Simulation summary

[HSE06@PBE] NaSi2N3 in Cmc21, (110) surface, 9.5 Å film: calculated smallest direct gap = 4.502 eV
[PBEsol] scheelite-type barium tungstate: mean electronic relative permittivity = 3.574, long-wavelength refractive index (mean over directions) = 1.891, birefringence (extraordinary less ordinary index) = 0.004 [lab value: refractive index = 1.84]